Calculated properties

Calculations on Sb3GaP4 [P3m1] with HISS+SOC yield a calculated Eg^dir of 1.282 eV and a hole effective mass mh* harmonically averaged over directions of 0.317 m_0.
With evGW0@r²SCAN, we obtain for KRhSe2 [R-3m] (on the lattice of RbRhSe2) a calculated Eg^dir of 1.673 eV.
Calculations on Ca3Ga2As4 [C2/c] with HSE yield a calculated Eg^dir of 1.358 eV and a hole effective mass mh* harmonically averaged over directions of 0.227 m_0.
Calculations on α-GeTe [R3m] (-1.6% biaxial strain in the (10-10) plane) with GGA-PBEsol yield a calculated Eg^dir of 0.439 eV.
With vdW-DF3-opt2, we obtain for BiSbTe3 [Pmn21] a calculated Eg^dir of 0.611 eV.
Calculations on In2BiSbS2 [Cm] (-3% uniaxial strain along [010]) with DD-r²SCANH yield a calculated Eg^dir of 1.581 eV.
Calculations on Cs2LiIrO6 [Fm-3m] with rSCAN yield a calculated Eg^dir of 0.710 eV.
In the lab, In0.5Ga0.5N (alloy, wurtzite, P63mc) shows a band gap of 1.75 eV (film, 295 K, optical absorption). Calculations on ordered In0.5Ga0.5N [R-3m] (at 6 GPa) with WC yield a calculated Eg^dir of 0.704 eV.
With TM, we obtain for HfPtS3Se [Cm] a calculated Eg^dir of 0.735 eV.
Calculations on In3Al3P5Sb [Cm] with HSE yield a calculated Eg^dir of 1.545 eV.
Experiment gives unstrained ZnS (4H, P63mc) a band gap of 3.85 eV. With HSE, we obtain for 4H-ZnS (+2.4% uniaxial strain along [11-20]) a calculated Eg^dir of 3.337 eV.
Calculations on ordered GaP0.125As0.75Sb0.125 [R3m] (on the lattice of Al8PAs6Sb) with HSE yield a calculated Eg^dir of 0.458 eV.